Calculated properties

We ran r2SCAN+rVV10 on orthorhombic CdAg2SiTe2Se2 in Fmm2 and found that its V/N is 28.1 Å^3/atom.
When monoclinic GaBeCuSe3 in Cm is calculated with DFT-r2SCAN, the V/N is 20.2 Å^3/atom.
When orthorhombic GaTlCl4 in Pnma is calculated with r2SCAN+rVV10, the V/N is 28.4 Å^3/atom.
We ran DFT-r2SCAN on monoclinic B4C in Cm and found that its V/N is 7.2 Å^3/atom.
We ran DFT-r2SCAN on orthorhombic RuCaO3 in Cmcm and found that its V/N is 11.2 Å^3/atom. As measured, RuCaO3 (Pnma) has a volume of 11.29 Å³/atom (diffraction).
When rhombohedral AlGeTe in R-3m is calculated with r2SCAN+rVV10, the V/N is 28.1 Å^3/atom.
We ran DFT-r2SCAN on cubic RuScSr2O6 in Fm-3m and found that its V/N is 12.7 Å^3/atom.
When Ca2Al2SiO7 in P21 is calculated with DFT-r2SCAN, the V/N is 12.4 Å^3/atom. When Ca2Al2SiO7 (P-421m) is measured, the volume is 12.57 Å³/atom (diffraction).
When tetragonal MgCa2PN in P4/mmm is calculated with DFT-r2SCAN, the V/N is 18.6 Å^3/atom.
When tetragonal Cr4CoMgO8 in I-4m2 is calculated with r2SCAN+U, the V/N is 10.4 Å^3/atom.
We ran DFT-r2SCAN on Ba3ZrTi2O9 in P-3m1 and found that its V/N is 13.4 Å^3/atom.
When tetragonal Gd2O2Te in I4/mmm is calculated with DFT-r2SCAN, the V/N is 19.8 Å^3/atom. As measured, Gd2O2Te (I4/mmm) has a volume of 19.67 Å³/atom (diffraction).
We ran DFT-r2SCAN on ZnPdPt2O6 in Cmmm and found that its V/N is 11.2 Å^3/atom.
We ran r2SCAN+rVV10 on trigonal Ga2Mg2Se3S2 in P-3m1 and found that its V/N is 22.0 Å^3/atom.
When triclinic NH4ZnBP2O8 in P-1 is calculated with DFT-r2SCAN, the V/N is 10.4 Å^3/atom.
We ran DFT-r2SCAN on monoclinic Ca2(C2O4)Cl2·2H2O in C2/m and found that its V/N is 11.8 Å^3/atom. When it is measured, the volume is 11.88 Å³/atom (diffraction).
We ran DFT-r2SCAN on TiRu3O8 in Immm and found that its V/N is 10.6 Å^3/atom.
We ran r2SCAN+U on LuWO4 in I41/a and found that its V/N is 12.0 Å^3/atom.
When BiScSe3 in R3m is calculated with r2SCAN+rVV10, the V/N is 26.4 Å^3/atom.
We ran DFT-r2SCAN on tetragonal TaHfN in P4/nmm and found that its V/N is 14.1 Å^3/atom.
When orthorhombic MgSrH4 in Cmc21 is calculated with DFT-r2SCAN, the V/N is 12.4 Å^3/atom.
We ran DFT-r2SCAN on InF2 in C2/c and found that its V/N is 16.5 Å^3/atom.
When trigonal V2Zn2BaO8 in P-3 is calculated with DFT-r2SCAN, the V/N is 16.7 Å^3/atom.
When Cu2HgSnTeSe3 in Cm is calculated with r2SCAN+rVV10, the V/N is 25.6 Å^3/atom.
When RbNbTe2 in P-6m2 is calculated with r2SCAN+rVV10, the V/N is 29.1 Å^3/atom.
We ran r2SCAN+U on triclinic VTi15O24 in P1 and found that its V/N is 10.8 Å^3/atom.
We ran DFT-r2SCAN on alpha-V2C and found that its V/N is 10.8 Å^3/atom. When it is measured, the volume is 10.99 Å³/atom (diffraction).
When monoclinic LaCaSrSbO6 in Pc is calculated with DFT-r2SCAN, the V/N is 14.1 Å^3/atom.
We ran DFT-r2SCAN on ZnTe6O13 in R-3 and found that its V/N is 14.4 Å^3/atom. Measurements on it find a volume of 14.03 Å³/atom (86 K, diffraction).
When orthorhombic Ag2S3 in Fdd2 is calculated with r2SCAN+rVV10, the V/N is 22.3 Å^3/atom.
When rhombohedral FeH6P3O6 in R-3 is calculated with r2SCAN+rVV10, the V/N is 10.1 Å^3/atom. In experiments on it, the volume is 11.06 Å³/atom (293 K, diffraction).
When triclinic CuBaP2O7 in P-1 is calculated with DFT-r2SCAN, the V/N is 13.0 Å^3/atom. Experiment gives it a volume of 12.84 Å³/atom (diffraction).